Compound, Symmetry, System, Functional, Remark, Result, measured
cesium indium bismuth hydride (CsInBiH), P3m1, -, r2SCAN+rVV10, doubtful: the gap is so narrow that the bands may be inverted, CBM effective mass 0.03 m_e, -
In4AlSb2As3, R3m, -, DFT (r2SCAN), -, ΔH_f -0.32 eV atom⁻¹, -
intermetallic CoNiCu4Al4, Cm, at 4.5 GPa, vdW-DF3-opt1, -, density of states within about 0.2 eV of the Fermi energy 0.515 states/eV per atom, -
Ge2C, C2221, -, DFT (r2SCAN), -, θ_D^el 530.4 K, -
cadmium zinc oxide (CdZn7O8), P3m1, +2% biaxial strain in the (11-20) plane, hybrid DFT (HSE06), -, calculated minimum direct energy gap 1.667 eV; energy relative to the unstrained structure 6.194 meV/atom; average in-plane stress (tensile positive) 4.040 GPa, -
magnesium zinc telluride (MgZn3Te4), P-43m, -, r2SCAN+SOC, -, directional harmonic mean hole mass ⟨1/m_h*⟩⁻¹ 0.238 m_e, -
rubidium thallium ruthenium fluoride (Rb2TlRuF6), Fm-3m, -, DFT (r2SCAN), -, average volume per atom 19.1 Å³/atom, -
In2BNAs2, Imm2, -, OFR2, -, calculated bandgap energy 0.00 eV, -
intermetallic LaAu2Li2, I4/mmm, -, MACE-MPA-0 (machine-learned potential), -, lowest zone-centre optic mode frequency (negative when imaginary) 55.64 cm⁻¹, -
CaTiH5, Imma, -, hybrid DFT (HSE06), doubtful, calculated bandgap energy 1.39 eV, -
intermetallic Ti3Rh6In2Sn, Immm, -, DFT (PBEsol), -, average volume per atom 15.2 Å³/atom, -
palladium zirconium fluoride (PdZrF6), R-3, at 1.5 GPa, r2SCAN+rVV10, -, density of states within about 0.2 eV of the Fermi energy 1.090 states/eV per atom, -
sodium octafluorotantalate, C2/c, at 6 GPa, evGW0+BSE, -, binding energy E_b of the lowest-energy direct exciton 3.291 eV; lowest optically allowed excitonic transition energy 8.171 eV; n(589 nm) with excitonic effects 1.467, -
molysite (FeCl3), R-3, -, HISS, not the ground state, total magnetic moment per atom 1.25 μ_B/atom, -
intermetallic Pd2In3, P-3m1, "-3% biaxial strain in the (10-10) plane, other dimensions held", DFT (PBEsol), -, density of states within about 0.2 eV of the Fermi energy 0.270 states/eV per atom; average in-plane stress (tensile positive) -9.217 GPa, -
intermetallic Hf2Ni3CuAl2, P3m1, -, DFT (r2SCAN), -, average volume per atom 14.3 Å³/atom, -
intermetallic Co2NiCu3Sn2, Pm, -1% uniaxial strain along [001], DFT (r2SCAN), -, density of states within about 0.2 eV of the Fermi energy 0.540 states/eV per atom; spin polarization near E_F -28.93 %; maximum site-projected spin moment 1.591 μB, -
HfTiGe2O8, Imm2, "+1.5% biaxial strain in the (001) plane, other dimensions held", hybrid DFT (HSE06), -, calculated bandgap energy 3.37 eV, -
intermetallic Pd4CuNiIn6, I4/mmm, -, SevenNet-0 (machine-learned potential), -, "C44 21.01 GPa; Poisson's ratio ν_H in the Hill approximation 0.460; speed of sound (longitudinal, polycrystalline) 3.596 km s⁻¹; polycrystalline transverse sound velocity 0.979 km s⁻¹; θ_D^el 128.1 K", -
TaTi2S2Se4, Cm, "-1.5% biaxial strain in the (001) plane, other dimensions held", rVV10, -, calculated bandgap energy 0.00 eV, -
In3GaSe3S, R3m, -, HSE06+D3(BJ), -, calculated bandgap energy 1.29 eV, -
vanadium metal, Im-3m, -, DFT (PBEsol), -, average volume per atom 13.0 Å³/atom, volume = 13.78 Å³/atom (diffraction)
Mn2TiS4, Cm, +1.6% biaxial strain in the (001) plane, DFT (PBEsol), -, density of states within about 0.2 eV of the Fermi energy 0.766 states/eV per atom; spin polarization near E_F -26.59 %; maximum site-projected spin moment 2.416 μB; energy relative to the unstrained structure 3.157 meV/atom; average in-plane stress (tensile positive) 1.321 GPa, -
iron silicide (Fe11Si), Cmmm, spins ferromagnetic, DFT (r2SCAN), doubtful, ΔH_f -0.08 eV atom⁻¹, -